Within PBEsol, defect chalcopyrite mercury thiogallate is found to have a volume of 22.5 Å³ per atom. In the lab, it shows a volume of 22.21 Å³/atom (diffraction).